Simulation summary

crystal  space group  system  expt.  theory  V/N [Å³/atom]
BP  No. 136  -  BP (F-43m): volume 11.68 Å³/atom (diffraction)  r²SCANh  12.3
Ba-Tl compound BaTl₂  No. 74  -  -  LDA  31.9
Sr2Al2Si2PN5  P1  -  -  r²SCAN+SOC  13.8
Ca-Mg-Pb compound CaMgPb  No. 129  at a pressure of 2 GPa  -  LDA  25.5
ScI₃ (scandium iodide)  No. 148  under biaxial strain of -1.5% in the (0001) plane  -  r²SCAN+D3(BJ)  37.3
ordered Mg₀.₅Zn₀.₅Se  No. 115  -  -  mBEEF  24.8
MgAl2SnAs4  I-42m  -  -  HSE  25.1
MgZn₂O₃ (magnesium zinc oxide)  No. 164  -  -  GGA-PBEsol  9.6
MgNi₄Sb (magnesium nickel antimonide)  No. 216  -  -  GGA-PBEsol  13.1
Mg₆HfO₈ (magnesium hafnium oxide)  No. 225  -  -  MACE-MPA-0 (machine-learned potential)  10.8
V-Ni-Pd-Pt compound V₈NiPd₂Pt  No. 12  -  -  PET-OMat-S (machine-learned potential)  13.6
V-Cr compound V₇Cr  No. 139  under biaxial strain of -1.5% in the (001) plane  -  PET-MAD-S 1.6 (machine-learned potential)  12.9
ordered AgSi₀.₅Sn₀.₅  No. 123  -  -  r²SCAN  19.1
CsBaCO₃F  No. 187  -  -  SevenNet-0 (machine-learned potential)  20.6
ordered Mg₀.₅Hg₀.₅Se  No. 115  under biaxial strain of +2.4% in the (001) plane  -  r²SCAN+SOC  28.0
SnBi₂Te₄ (tin bismuth telluride)  No. 166  -  -  rVV10  35.5
W  P6/mmm  -  W (Im-3m): volume 15.85 Å³/atom (298 K, diffraction)  GGA-PBEsol  16.1
TaWNi  Ima2  -  -  EAM (force field)  14.7
Ba-Pt-Ag compound BaPt₃Ag₂  No. 191  -  -  r²SCAN  20.2
BaPt₂B₂C  No. 139  -  -  GGA-PBEsol  13.9
CrF3  R-3c  -  -  CHGNet 0.3.0 (machine-learned potential)  12.6
PbCd3Se2Te2  Cm  -  -  GGA-PBEsol  31.9
Ta₂Nb₂CN  No. 156  under biaxial strain of -2% in the (112̄0) plane  -  r²SCAN+SOC  13.4
WSb2  I4/mcm  -  -  HSE  20.5
Au2CdSiTe4  I-42m  -  -  HSE  30.7
Mo-Cu-Al compound MoCu₃Al₂  No. 123  -  -  HSE  13.2
AlGa₂BSb₃As  No. 6  -  -  SevenNet-l3i5 (machine-learned potential)  25.1
Ba₄BiTe₂I  No. 139  -  -  r²SCAN  45.2
Ba₂BiNbO₆ (barium bismuth niobium oxide)  No. 12  -  -  GGA-PBEsol  15.5
TiNbSiC  P-6m2  -  -  r²SCAN  13.3
In2Ga2AsP2Sb  P2  at 1 GPa  -  SevenNet-l3i5 (machine-learned potential)  26.0
Cu2CdSiS2Se2  Fmm2  at 1 GPa  -  SevenNet-l3i5 (machine-learned potential)  21.0